Computed values

- KPd2O3 (potassium palladium oxide) (R-3m): HSE06 atomic volume 17 Å³ per atom; vs experimental value: volume = 16.66 Å³/atom (293 K, diffraction)
- CuMg2GaS4 (copper magnesium gallium sulfide) (I-42m): B3LYP atomic volume 22 Å³ per atom
- Mo2InN (molybdenum indium nitride) (P63/mmc): r2SCAN atomic volume 15 Å³ per atom
- NbSe2 (niobium selenide) (P63mc): vdW-DF3-opt2 atomic volume 21 Å³ per atom; vs experimental value: NbSe2 (P-6m2): volume = 22.24 Å³/atom (diffraction)